Computed values

tetragonal Ti₅NbZn₄ [P4/mmm, No. 123]; r2SCAN meta-GGA; magnetic moment per atom 0.00 μB/atom
rhombohedral LiV₂O₄ [R3̄m, No. 166]; r²SCAN+U; magnetic moment per atom 0.43 μB/atom
Cs3KRu2O8 [P-3m1]; r2SCAN meta-GGA; magnetic moment per atom 0.00 μB/atom
monoclinic YPuBr₆ [C2, No. 5]; r²SCAN+rVV10; magnetic moment per atom 0.00 μB/atom
orthorhombic Ti₃Ni₂Al [Pmc2₁, No. 26]; r2SCAN meta-GGA; magnetic moment per atom 0.00 μB/atom
Mn4GaSe8 [F-43m]; r2SCAN meta-GGA; magnetic moment per atom 1.15 μB/atom
tetragonal BaMnRhAs₂ [I4̄m2, No. 119]; r2SCAN meta-GGA; magnetic moment per atom 0.00 μB/atom
hexagonal LaTe [P6₃/mmc, No. 194]; r²SCAN+rVV10; magnetic moment per atom 0.00 μB/atom
orthorhombic Sc₆Cu₂Ag [Immm, No. 71]; r2SCAN meta-GGA; magnetic moment per atom 0.05 μB/atom
TiVIr2 [P4/mmm]; r2SCAN meta-GGA; magnetic moment per atom 0.00 μB/atom
Tl2MnBrCl3 [Immm]; r²SCAN+U+rVV10; magnetic moment per atom 0.00 μB/atom
triclinic Y₈C₃Te₂ [P1̄, No. 2]; r2SCAN meta-GGA; magnetic moment per atom 0.00 μB/atom
monoclinic MnPd₃Pt₄ [C2/m, No. 12]; r2SCAN meta-GGA; magnetic moment per atom 0.00 μB/atom
monoclinic MgZn₂Ti₃O₈ [C2/m, No. 12]; r²SCAN+U; magnetic moment per atom 0.00 μB/atom
orthorhombic NaYb(CO₃)F₂ [Pnma, No. 62]; r2SCAN meta-GGA; magnetic moment per atom 0.12 μB/atom
trigonal Ba₃MgRu₂O₉ [P3̄m1, No. 164]; r2SCAN meta-GGA; magnetic moment per atom 0.00 μB/atom
tetragonal Sc₂CoZnC [P4/mmm, No. 123]; r2SCAN meta-GGA; magnetic moment per atom 0.00 μB/atom
C9H18Cu2N7 [P-1]; r²SCAN+rVV10; magnetic moment per atom 0.03 μB/atom
NiCr2PaO8 [I-4m2]; r²SCAN+U; magnetic moment per atom 0.08 μB/atom
tetragonal NaSrRuO₄ [I4mm, No. 107]; r2SCAN meta-GGA; magnetic moment per atom 0.00 μB/atom
monoclinic Mg₂MnSbO₆ [P2₁/m, No. 11]; r²SCAN+U; magnetic moment per atom 0.00 μB/atom
triclinic MgFe₄P₁₂O₃₆ [P1, No. 1]; r²SCAN+U; magnetic moment per atom 0.15 μB/atom
Ba2Au2SnAs [P-6m2]; r2SCAN meta-GGA; magnetic moment per atom 0.04 μB/atom
rhombohedral Cr₂(SO₄)₃ [R3̄, No. 148]; r²SCAN+U; magnetic moment per atom 0.00 μB/atom
monoclinic TlAg₂PdBr₈ [P2/m, No. 10]; r²SCAN+rVV10; magnetic moment per atom 0.08 μB/atom
tetragonal Sr₂RhO₄ [I4/mmm, No. 139]; r2SCAN meta-GGA; magnetic moment per atom 0.16 μB/atom
hexagonal Cs₃Fe₂F₉ [P6₃/mmc, No. 194]; r²SCAN+U; magnetic moment per atom 0.00 μB/atom
monoclinic Mn₃FeCl₈ [C2/m, No. 12]; r²SCAN+U+rVV10; magnetic moment per atom 0.00 μB/atom
Ag3HgBr2F6 [C2/m]; r2SCAN meta-GGA; magnetic moment per atom 0.00 μB/atom
orthorhombic TlSrCrF₆ [Imma, No. 74]; r²SCAN+U; magnetic moment per atom 0.33 μB/atom
Fe3Sb(PO4)4 [Pm]; r²SCAN+U; magnetic moment per atom 0.00 μB/atom
tetragonal Fe₂CoGe [P4/mmm, No. 123]; r2SCAN meta-GGA; magnetic moment per atom 1.81 μB/atom; vs measured: Fe2CoGe (F-43m): saturation moment per atom = 1.25 μB (polycrystal, 5 K, SQUID magnetometry at 5 T)